First-principles data

| formula | symmetry | observed | theory | remark | result |
|---|---|---|---|---|---|
| cubic quicklime | F-43m, No. 216 | - | r2SCAN meta-GGA | - | magnetic moment 0.00 μB/atom |
| orthorhombic uranium borocarbide | Cmcm, No. 63 | - | r2SCAN meta-GGA | - | density 11.88 g/cm³; energy above competing phases -43 meV/atom; cohesive energy 6.95 eV/atom; states at Fermi level 0.73 per eV per atom |
| orthorhombic AuDyGa | Pnma, No. 62 | - | DFT (PBE) | 4f moments left out | magnetic moment 0.00 μB/atom |
| cubic AlIrZnZr | F-43m, No. 216 | - | r2SCANh | - | formation energy -0.79 eV/atom |
| cubic RhTa2W | Fm-3m, No. 225 | - | r2SCAN meta-GGA | - | formation energy -0.26 eV/atom |
| WOs3 | P63/mmc | - | DFT (PBE) | - | formation energy -0.03 eV/atom |
| tetragonal Ba2Bi4Cd3Mg | P-4m2, No. 115 | - | r2SCAN+rVV10 | - | magnetic moment 0.00 μB/atom |
| Ag2Se | P212121 | volume 19.86 Å³/atom (290 K, diffraction) | DFT (PBE) | - | volume 20.6 Å³/atom |
| tetragonal Ga2Mn4ZnZr | I4_1/amd, No. 141 | - | r2SCAN meta-GGA | - | volume 15.1 Å³/atom |
| vacancy-ordered double perovskite Cs2TeCl6 | Fm-3m | optical gap 2.51 eV (powder, optical absorption edge) | G0W0 with spin-orbit coupling | - | calculated band gap 4.29 eV |
| tetragonal Co5Si2Ti | P4/mmm, No. 123 | - | r2SCAN meta-GGA | - | volume 11.2 Å³/atom |
| trigonal AgCl6Li2Lu | P312, No. 149 | - | r2SCAN meta-GGA | - | magnetic moment 0.00 μB/atom |